First-principles data

Crystal, Symmetry, Case, Method, Result, expt.
tetragonal Ba2BiNSr, #123, -, HISS+SOC, calculated smallest direct gap 0.182 eV, -
TaPtGa, F-43m, +2% uniaxial strain along [110], DD-RSH-CAM, calculated smallest direct gap 1.054 eV, -
A-type O3Y2, -, -, HSE06 hybrid DFT, calculated smallest direct gap 5.950 eV, O3Y2 (Ia-3): band gap = 5.6 eV (approximate)
rhombohedral BeMgS4Zn2, #160, -, HSE06 hybrid DFT, calculated smallest direct gap 3.940 eV; direction-averaged hole mass mh (harmonic mean) 0.551 m_e, -
monoclinic Au2Cs2KP2Rb, #6, under 2 GPa, GW (G0W0 from r²SCAN), calculated smallest direct gap 1.641 eV, -
2H-CuO2Sc, -, -, HSE06 hybrid DFT, calculated smallest direct gap 3.773 eV, "CuO2Sc (3-layer polytype, R-3m): optical gap = 3.88 eV (powder, UV-vis absorption spectra)"
trigonal Be3Mg5S6Se2, #156, -, r2SCAN meta-GGA, calculated smallest direct gap 3.284 eV, -
BaAg2TiF8, P2/m, at 2 GPa, TASK, calculated smallest direct gap 2.347 eV, -
rhombohedral AlO6ScY2, #148, -, HSE06 hybrid DFT, calculated smallest direct gap 6.115 eV, -
orthorhombic CaHf2O6Zn, #44, -, evGW0@r²SCAN, calculated smallest direct gap 5.224 eV, -
CdZn2S3, P3m1, +2.4% biaxial strain in the (11-20) plane, GLLB-SC, calculated smallest direct gap 2.517 eV, -
orthorhombic Sc2Se2Te, #71, (100)-plane biaxial strain: +1.5%, evGW@r²SCAN, calculated smallest direct gap 3.057 eV, -
orthorhombic Ca2Nb2O7, #36, at the lattice parameters of Sr2Nb2O7, BEEF-vdW, calculated smallest direct gap 3.211 eV, -
rhombohedral Cd4HgS3Te2, #160, +6.75% shear deformation between [11-20] and [1-100], HISS, calculated smallest direct gap 0.457 eV; strain energy 9.046 meV atom⁻¹; shearing stress (τ) 1.464 GPa, -
zinc blende GaN, -, "+3% equibiaxial strain in (110), other strain components zero", HSE06 hybrid DFT, calculated smallest direct gap 2.437 eV, "unstrained GaN (zincblende, F-43m): band gap = 3.23 eV (298 K)"
tetragonal K2NaO4P, #82, -, WC, calculated smallest direct gap 4.328 eV, -
chalcopyrite ZnGeSb2, I-42d, -3% biaxial strain in the (001) plane, HSE06 hybrid DFT, calculated smallest direct gap 0.535 eV; strain energy 14.92 meV atom⁻¹; avg. in-plane stress (+ = tension) -2.851 GPa, -
triclinic Bi4MgO8, #2, (001)-plane biaxial strain: -2%, r²SCAN+D3(BJ)-ATM, calculated smallest direct gap 1.296 eV, -
ZnAlPS, R3m, +1% biaxial strain in the (10-10) plane, HSE06 hybrid DFT, calculated smallest direct gap 3.015 eV, -
monoclinic O3SnZn, #12, -, HSE06 hybrid DFT, calculated smallest direct gap 2.693 eV, "O3SnZn (R-3): optical gap = 3.7 eV (at an unstated temperature, by optical absorption)"
Sr2SbSnAs, P21/m, -, rev-vdW-DF2, calculated smallest direct gap 0.538 eV, -
tetragonal Ag2CdGeTe4, #82, -, HSEsol, calculated smallest direct gap 0.710 eV, -
monoclinic AlInK2O4, #10, -, vdW-DF-cx, calculated smallest direct gap 3.095 eV, -
monoclinic Na2Pb2Se3, #12, -, DD-PBE0, calculated smallest direct gap 2.186 eV, -
rhombohedral Al5As2Sb3, #160, -, HSE12s, calculated smallest direct gap 1.103 eV, -
rhombohedral Ge3Si6Sn, #160, "+2.4% equibiaxial strain in (0001), other strain components zero", r²SCAN+SOC, calculated smallest direct gap 0.151 eV, -
trigonal Mg2O4Si, #164, "+3% equibiaxial strain in (0001), other strain components zero", r²SCAN+D3(BJ)-ATM, calculated smallest direct gap 5.291 eV, "unstrained Mg2O4Si (forsterite, olivine, Pnma): band gap = 8.8 eV (approximate)"
monoclinic CsF6Pb2Rb, #6, -, HSE06 hybrid DFT, calculated smallest direct gap 5.316 eV, -
hexagonal NaRbS4Sc2, #187, -, TPSS, calculated smallest direct gap 2.621 eV, -
rhombohedral CdMgTe3Zn, #160, -, HISS, calculated smallest direct gap 2.289 eV, -
trigonal GeHInSr, #156, -, r²SCAN+rVV10, calculated smallest direct gap 0.874 eV, -
rhombohedral LiN3, #166, -, r²SCAN+D4, calculated smallest direct gap 4.526 eV, -